First-principles data

Q: What does DFT-r2SCAN give for RuFe$_{3}$Zn$_{4}$ in No. 123 (at the lattice parameters of RuFe$_{3}$Al$_{4}$) (remark: doubtful: it relaxed to a cell whose proportions differ from the given one's by over 8%)?
A: The magnetic moment is 1.06 μB per atom.

Q: What does DFT-PBEsol give for Mo$_{2}$Mn in No. 139 (remark: not the ground state)?
A: The magnetic moment is 0.32 μB per atom.

Task: estimate the TM result for GdSc$_{2}$ZnN in No. 123.
Answer: magnetic moment 1.49 μB per atom

Q: What does DFT-r2SCAN give for Ni$_{5}$Cu$_{7}$ in No. 156 ((0001) plane strained biaxially by -1.2%) (remark: doubtful: the run may have ended in a false, metastable or unconverged electronic or spin state)?
A: The magnetic moment is 0.18 μB per atom.

Task: estimate the DFT (LDA) result for Ni3Nb2S8 in P-3m1 (remark: not the ground state).
Answer: magnetic moment 0.00 μB per atom

Task: estimate the DFT (LDA) result for ZrVNi$_{2}$Si$_{4}$ in No. 99.
Answer: magnetic moment 0.00 μB per atom

Task: estimate the r²SCAN-L result for CoCuO$_{4}$ in No. 65.
Answer: magnetic moment 0.48 μB per atom

Q: What does r²SCAN+rVV10 give for FeRhPtAu$_{5}$ in No. 25?
A: The magnetic moment is 0.56 μB per atom.

Task: estimate the HSE12 result for Co$_{3}$AgAl$_{4}$ in No. 156 (at the lattice parameters of Co$_{3}$CuAl$_{4}$).
Answer: magnetic moment 0.66 μB per atom

Task: estimate the DFT-HSE06 result for MnPd$_{4}$Cu in No. 2.
Answer: magnetic moment 0.00 μB per atom

Q: What does SCAN give for cubic perovskite BaFeO$_{3}$ (-2.4% uniaxial strain parallel to [111])?
A: The magnetic moment is 0.80 μB per atom.
Measurements on unstrained BaFeO3 (cubic perovskite, Pm-3m) find a saturation moment per atom of 0.7 μB (powder, in a saturating field, magnetisation).

Task: estimate the DFT-HSE06 result for SrMoFeP$_{2}$ in No. 119 (120° spiral spin structure).
Answer: magnetic moment 0.00 μB per atom

Task: estimate the DFT-r2SCAN result for BaCu$_{3}$O$_{4}$ in No. 65 (-1.5% uniaxial strain parallel to [100]) (remark: doubtful: the run may have ended in a false, metastable or unconverged electronic or spin state).
Answer: magnetic moment 0.00 μB per atom

Q: What does DFT-r2SCAN give for WCrSi$_{4}$C$_{6}$ in No. 156 ((0001) plane strained biaxially by +0.8%)?
A: The magnetic moment is 0.17 μB per atom.

Task: estimate the TM result for CeOF in No. 194.
Answer: magnetic moment 0.33 μB per atom

Q: What does DFT-PBEsol give for ScNiO$_{3}$ in No. 62 (magnetic moments reversed on every other (010) plane)?
A: The magnetic moment is 0.00 μB per atom.